1T-titanium ditelluride (+1% uniaxial strain along [1-100]) was studied in rVV10, where its volume per atom equals 28.1 A^3/atom. Experiment gives unstrained TiTe2 (P-3m1) a volume of 26.76 Å³/atom (diffraction).
NbCo<sub>3</sub>Al<sub>2</sub> [P4/mmm, No. 123] (at 10 GPa) was studied in HSEsol, where its volume per atom equals 11.2 A^3/atom.